{"compound": "cubic Dy2IrNi", "space_group": "Fm-3m, no. 225", "method": "r2SCAN meta-GGA", "net magnetic moment [μB per atom]": 2.44}
{"compound": "hexagonal ZrFe6Ge6", "space_group": "P6/mmm, no. 191", "system": "collinear AFM, moments changing sign from one (0001) plane to the next", "method": "DFT (PBE)", "density of states within about 0.4 eV of the Fermi level [states/eV per atom]": 0.748, "largest spin moment on one atom [μB]": 2.029, "energy relative to the ferromagnetic start [meV per Fe atom]": -36.88, "measured": "ZrFe6Ge6 (P6/mmm): ordered moment = 1.96 μB (for Fe, 2 K, powder neutron diffraction)"}